Q: What does HSE06 give for rock-salt indium nitride?
A: The average volume per atom is 12.5 Å^3/atom.
Measurements on InN (P63mc) find a volume of 15.39 Å³/atom (diffraction).

Q: What does r²SCAN give for LaGdCo6B4 (P6/mmm) (remark: doubtful)?
A: The Voigt–Reuss–Hill shear modulus is 126.1 GPa, the Young's modulus E in the Hill approximation is 313.9 GPa, the elastic stiffness constant C11 is 387.1 GPa, the elastic stiffness constant C12 is 111.1 GPa, the elastic stiffness constant C13 is 130.5 GPa and the elastic stiffness constant C33 is 325.4 GPa.

Task: estimate the PET-OMAD-S (machine-learned potential) result for tetragonal Ta2VSi2 (P4/mbm, No. 127) (remark: without LO-TO splitting).
Answer: highest phonon wavenumber at q = 0 (without LO–TO splitting) 492 cm^-1

Q: What does GGA-PBEsol give for orthorhombic Al4CSO3 (Cmc2_1, No. 36)?
A: The Voigt–Reuss–Hill shear modulus is 62.37 GPa, the Young's modulus E in the Hill approximation is 160.6 GPa, the highest Γ-point phonon frequency of the simulation cell is 829.6 cm^-1, the energy of mixing ΔE_mix (reference states: Al4CO4 and Al4CS4, both in space group Cmc21) is -33.11 meV/atom, the Poisson's ratio (Voigt–Reuss–Hill average) is 0.287 and the vL (polycrystal) is 8.752 km s⁻¹.

Q: What does MACE-MPA-0 (machine-learned potential) give for orthorhombic Hf2TaNbC4 (Pmm2, No. 25)?
A: The enthalpy of formation is -0.84 eV atom⁻¹.

Task: estimate the rVV10 result for tetragonal Ti3Se2 (I4/mmm, No. 139).
Answer: lowest ω_opt(Γ) (< 0 if imaginary) 80.49 cm^-1

Task: estimate the SG4 result for tetragonal Nb7Pt (P4/mmm, No. 123) (remark: without LO-TO splitting).
Answer: highest phonon wavenumber at q = 0 (without LO–TO splitting) 251 cm^-1

Q: What does SevenNet-0+D3(BJ) (machine-learned potential) give for tetragonal Na2SrSnS4 (I-42m, No. 121) (remark: without LO-TO splitting)?
A: The highest phonon wavenumber at q = 0 (without LO–TO splitting) is 324 cm^-1.

Q: What does r²SCAN give for stannite Cu2HgGeS4 (I-42m, No. 121) (biaxial ε∥ = +0.5%, (110) plane)?
A: The calculated Eg^dir is 0.303 eV.
Measurements on unstrained Cu2HgGeS4 (high-temperature orthorhombic, Pmn21) find a band gap of 1.6 eV.

Q: What does LDA give for wurtzite MgSe (P63mc)?
A: The average volume per atom is 25.8 Å^3/atom.

Q: What does MS-PBEl give for Ta2O5 (C2/m) (remark: doubtful: a label or description may not fit the structure that was computed)?
A: The calculated electronic band gap is 3.45 eV.
As measured, Ta2O5 (phase not stated) has a band gap of 4.0 eV.

Task: estimate the r²SCAN result for rhombohedral Ca2HgO3 (R-3m, No. 166) (cell parameters taken from Cd2HgO3) (remark: without LO-TO splitting).
Answer: highest phonon wavenumber at q = 0 (without LO–TO splitting) 712 cm^-1

Q: What does GGA-PBEsol give for orthorhombic RuAl2 (Fddd, No. 70) (uniaxially strained by -1.5% along [010])?
A: The strain-induced change in total energy is 3.188 meV/atom and the σ_uniaxial (tensile > 0) is -4.948 GPa.

Task: estimate the HSE06 result for Rb2NaMgF6 (Fm-3m).
Answer: vL (polycrystal) 3.996 km s⁻¹, shear sound speed (polycrystalline) 1.927 km s⁻¹ and Debye temperature derived from elastic moduli 258.1 K

Q: What does SG4 give for orthorhombic K3F2Br (Immm, No. 71)?
A: The effective mass of electrons is 0.47 m0.

Q: What does HSE06 give for triclinic Li2InAlSeS3 (P1, No. 1)?
A: The longest Li bond length in the first coordination shell is 2.560 Å.

Q: What does r²SCAN give for wurtzite boron arsenide (P6_3mc, No. 186) (biaxial ε∥ = -0.5%, (10-10) plane)?
A: The calculated Eg^dir is 2.394 eV.
Measurements on unstrained BAs (F-43m) find a smallest direct gap of 4.12 eV (298 K, ellipsometry).

Q: What does r²SCAN+SOC give for tetragonal Zr3Pd4As4 (I-42m, No. 121)?
A: The enthalpy of formation is -0.82 eV atom⁻¹.

Task: estimate the r²SCAN0 result for monoclinic Ca3Nb2O8 (C2/m, No. 12).
Answer: calculated electronic band gap 6.85 eV

Task: estimate the GGA-PBEsol result for BaSrCd2O2S2 (P3m1).
Answer: average volume per atom 22.0 Å^3/atom

Q: What does GGA-PBEsol give for orthorhombic MgScInSi (Pmmm, No. 47)?
A: The Poisson's ratio (Voigt–Reuss–Hill average) is 0.280, the vL (polycrystal) is 5.111 km s⁻¹, the shear sound speed (polycrystalline) is 2.824 km s⁻¹ and the Debye temperature derived from elastic moduli is 350.9 K.

Task: estimate the PET-OMat-S (machine-learned potential) result for hexagonal Y4C2SbAs (P-6m2, No. 187).
Answer: bulk modulus B0 85 GPa

Q: What does HSEsol+SOC give for Zr3CuAu5Al3 (Imm2)?
A: The density of states within about 0.4 eV of the Fermi energy is 0.227 states/eV per atom.

Q: What does vdW-DF-cx give for rhombohedral InGa2BP4 (R3m, No. 160) (biaxial ε∥ = +0.5%, (0001) plane) (remark: doubtful: the gap is so narrow that the bands may be crossed or inverted)?
A: The calculated Eg^dir is 0.145 eV.